Calculated properties

Task: estimate the DFT (PBE) result for a (0001)-oriented surface of Sr<sub>5</sub>Al<sub>9</sub> (R-3m) (another cut).
Answer: γ<sub>surf</sub> 0.6 J/m^2

Task: estimate the PBEsol ΔSCF, scaled to measurement result for Ca<sub>2</sub>(PF<sub>6</sub>)<sub>2</sub>ClF (P-1) (site: Ca2).
Answer: energy of the first 4f→5d absorption band of Ce³⁺ 4.66 eV and E<sub>em</sub>(Ce³⁺, 5d → 4f) 4.26 eV

Task: estimate the DFT (r2SCAN) result for GdRhSi<sub>3</sub> (I4mm).
Answer: largest site-resolved magnetic moment 7.05 μ_B, net magnetization 0.00 T, absolute spin polarisation at the Fermi level 0.0 % and energy by which FM order is favored over the best competing order -7 meV per magnetic atom

Task: estimate the DFT (PBEsol) result for the C-terminated 3C-SiC(111) surface functionalized with a 1:1:1 CN/F/P monolayer at a strain of +2.5% (remark: counted from the hydrogen-terminated face).
Answer: surface stress change -4.88 N/m

Q: What does HSE06+D3 give for Pb<sub>2</sub>HfO<sub>6</sub> (Pbcn)?
A: The calculated band gap E<sub>g</sub> is 2.5 eV.

Q: What does r2SCAN+rVV10 give for a (001)-oriented surface of Ba<sub>3</sub>Ga<sub>2</sub>O<sub>5</sub>Br<sub>2</sub> (I4/mmm)?
A: The ionisation potential from a semi-local functional is 6.89 eV and the electron affinity (semilocal DFT) is 5.27 eV.

As measured, PdGa5 (I4/mcm) has a band gap of 0 eV (a metal, no gap).
Task: estimate the DFT (r2SCAN) result for PdGa<sub>5</sub> (I4/mcm).
Answer: calculated band gap E<sub>g</sub> 0.0 eV

Q: What does an independent-particle absorption spectrum (r2SCAN, shifted to G0W0's gap) give for Ca<sub>2</sub>(PO<sub>4</sub>)I (Pbcm) (gap: G0W0, wavelength: 589, thickness: 500)?
A: The calculated absorption onset relative to the band gap is 0.04 eV, the index of refraction n for 589 nm light is 1.82 and the Δn(589 nm) is 0.035.

Q: What does DFT (r2SCAN) give for Li<sub>4</sub>O(OH)<sub>2</sub> (I4/mmm)?
A: The atomic volume is 8 Å³/atom.

Q: What does r2SCAN+D4 give for CdSb<sub>2</sub>O<sub>4</sub> (C2/m)?
A: The density is 6.20 g/cc and the formation energy with respect to competing phases is 15 meV atom⁻¹.

Q: What does r2SCAN+rVV10, against HSE06's band edges give for interstitial H (H<sub>i</sub>) in CsTmS<sub>2</sub> (P6<sub>3</sub>/mmc) (remark: 4f levels left out)?
A: The deepest defect transition level, from the nearer of the VBM and CBM is 0.97 eV, the position of the defect's donor level below E<sub>CBM</sub> is 0.97 eV and the acceptor level of interstitial hydrogen above the valence-band maximum is 2.02 eV.

Task: estimate the DFT (r2SCAN) result for a neutral O monovacancy (VO) in ScAl(BO<sub>3</sub>)<sub>2</sub> (R-3).
Answer: vacancy-induced change in total magnetic moment 0.00 μ_B